Computed values

With r²SCAN, we obtain for NbMn2C2 (R-3m) an elastic shear modulus of 124 GPa and an E-modulus of 307 GPa.
Calculations on CrOsO4 (P21212) with HSE yield a theoretical Eg (direct) of 1.90 eV.
Calculations on BiIrO3 (Pn-3) with r2SCAN+rVV10 yield a crystallographic density Dx of 11.46 g/cc, an E_hull (compound itself excluded from the hull) of 206 meV atom⁻¹, a cohesion energy of 4.66 eV atom⁻¹ and a DOS at the Fermi level of 0.30 per eV per atom.
With r²SCAN, we obtain for La2Co4Cu5Ag (Pmmm) a bulk elastic modulus of 109 GPa.
Calculations on Ni3Rh5 (P-6m2) with r²SCAN yield an E_f of 0.06 eV atom⁻¹.
Calculations on WMnCo2 (F-43m) with r²SCAN yield a total magnetic moment per atom of 1.55 Bohr magnetons per atom.
Calculations on the (112) LaFe5P3 surface (Cmcm) with r²SCAN yield a surface energy per unit area of 1.53 J m⁻².
Calculations on Zn2In2Se5 (P21) with r2SCAN+rVV10 yield an E_f of -0.74 eV atom⁻¹.
Calculations on InTaO2 (Pm) with r²SCAN yield a crystallographic density Dx of 7.88 g/cc, an E_hull (compound itself excluded from the hull) of 56 meV atom⁻¹, a cohesion energy of 6.12 eV atom⁻¹ and a DOS at the Fermi level of 0.18 per eV per atom.
With HSE, we obtain for mcconnellite (cuprous chromite) a volume of 10.9 Å³/atom. In experiments on CuCrO2 (R-3m), the volume is 10.91 Å³/atom (diffraction).
With r²SCAN, we obtain for Mn3AlB (Pm-3m) an elastic shear modulus of 88 GPa and an E-modulus of 203 GPa.
Calculations on ScTi4P5 (C2/c) with r2SCAN+rVV10 yield a crystallographic density Dx of 4.06 g/cc, an E_hull (compound itself excluded from the hull) of 37 meV atom⁻¹, a cohesion energy of 5.53 eV atom⁻¹ and a DOS at the Fermi level of 0.39 per eV per atom.
Calculations on LaBiFe2O6 (R3) with r²SCAN yield a crystallographic density Dx of 7.53 g/cc, an E_hull (compound itself excluded from the hull) of 15 meV atom⁻¹ and a cohesion energy of 5.38 eV atom⁻¹.
With r²SCAN, we obtain for samarium nitride (Fm-3m) a crystallographic density Dx of 8.42 g/cc and an E_hull (compound itself excluded from the hull) of -287 meV atom⁻¹. In the lab, SmN (Fm-3m) shows a density of 8.494 g/cm³ (X-ray).
Calculations on NdNi2SbO6 (R3) with r2SCAN+U+rVV10 yield a crystallographic density Dx of 6.79 g/cc and an E_hull (compound itself excluded from the hull) of 63 meV atom⁻¹.
With r²SCAN, we obtain for K3ZrSeBrF4 (I4mm) an E_f of -2.90 eV atom⁻¹.